- IrCu3Al8 intermetallic (C2, monoclinic): DFT-PBE E_form -0.30 eV atom⁻¹
- TiTa2Nb2Ru5 intermetallic (P4/mmm, tetragonal), (001) biaxial strain, ε = +3%: rSCAN DOS within ~0.2 eV of EF 1.189 states/eV per atom
- TaNb5AsP5 (Cm, monoclinic): PET-MAD-S 1.6 (machine-learned potential) average volume per atom 16.2 Å³/atom
- Na6O2BrI (P4/mmm, tetragonal), (100) biaxial strain, ε = +1%: DFT-HSE06 computed band gap 3.17 eV
- Cd4Se2STe (Pmm2), +3% uniaxial strain along [100], other dimensions held: Stillinger-Weber (force field) ΔE vs. the undeformed cell 6.828 meV atom⁻¹, applied uniaxial stress (σ > 0 for tension) 2.560 GPa
- BiSbTe3 (R3m, rhombohedral): PBEsol+D3(BJ) (remark: doubtful: the gap is so narrow that the bands may be crossed or inverted) computed band gap 0.07 eV
- gallium aluminum arsenide (GaAlAs2) (P3m1, trigonal), (0001) biaxial strain, ε = +2%: DFT-PBEsol lattice parameter a 4.091 Å, cell length c 6.543 Å, mass per unit volume 4.317 g/cm^3, mean nearest-neighbor separation 2.477 Å, shortest center-to-vertex distance in the Ga coordination polyhedron 2.478 Å, maximum first-shell bond length around gallium 2.497 Å
- cubic rubidium trifluorocadmate (Pm-3m, cubic): HSE06@PBE computed band gap 5.14 eV
- α-Si3N4 (P31c), +1% biaxial strain in the (0001) plane: GFN1-xTB (tight binding) computed band gap 4.91 eV; vs expt.: unstrained Si3N4 (P31c): optical gap = 5.6 eV (powder, diffuse reflectance edge)
- hafnium zirconium oxide (Hf3ZrO8) (Amm2, orthorhombic): PBE0 computed smallest direct gap 6.959 eV
- Sn2CS2 (I4/mmm, tetragonal): DFT (LDA) DOS within ~0.2 eV of EF 0.280 states/eV per atom
- Fe4STe3 (Pmm2, orthorhombic), (100) biaxial strain, ε = -1%: DFT-PBEsol computed band gap 0.00 eV
- hcp yttrium: WC DOS within ~0.2 eV of EF 1.946 states/eV per atom, ⟨vF⟩ 2.587 10⁵ m/s
- cubic perovskite KSnI3 (Pm-3m): GLLB-SC computed smallest direct gap 0.637 eV
- Ni2STe (Cm, monoclinic): optB88-vdW DOS within ~0.4 eV of EF 0.758 states/eV per atom, max. Γ phonon freq. (computed cell) 425.7 1/cm
- cadmium indium nitride (Cd2InN) (Cmcm, orthorhombic), cell parameters taken from Zn2InN: revPBE DOS within ~0.2 eV of EF 0.200 states/eV per atom
- Al2B4N5Sb (P3m1, trigonal): DFT-r2SCAN (remark: doubtful: the k-mesh, or the interpolation on it, may be too coarse) DOS within ~0.4 eV of EF 0.119 states/eV per atom
- CuInSn intermetallic (I4mm, tetragonal): DFT-PBE average volume per atom 21.7 Å³/atom
- InGa3As3Bi (Amm2, orthorhombic), under 1 GPa: DFT-PBEsol lattice parameter a 4.163 Å, lattice parameter b 8.358 Å, cell length c 11.82 Å, mass per unit volume 6.117 g/cm^3, mean nearest-neighbor separation 2.490 Å, shortest center-to-vertex distance in the Ga coordination polyhedron 2.439 Å
- Ta2Nb3N5 (C2/m): SevenNet-l3i5 (machine-learned potential) E_form -0.93 eV atom⁻¹
- LuYHg6 intermetallic (R-3m, rhombohedral): MACE-MPA-0 (machine-learned potential) second-order elastic constant C44 9.03 GPa, Hill-averaged Poisson ratio 0.411, vL (polycrystal) 2.336 km/s, shear sound speed (polycrystalline) 0.907 km/s, Debye temperature ΘD from the average sound velocity 107.0 K
- silver chromium disulfide (R3m, rhombohedral), (0001) biaxial strain, ε = -4.5%: revTPSS net spin moment 0.75 μB/atom
- Ca4Mg7Zn intermetallic (Amm2, orthorhombic), (001) biaxial strain, ε = +2%: DFT-PBEsol DOS within ~0.4 eV of EF 0.674 states/eV per atom, ⟨σ∥⟩ (tension positive) 1.224 GPa
- GaIn6P7 (R3m), -2.4% biaxial strain in the (0001) plane, other dimensions held: DFT-r2SCAN hole effective mass (harmonic mean over directions) 0.212 m₀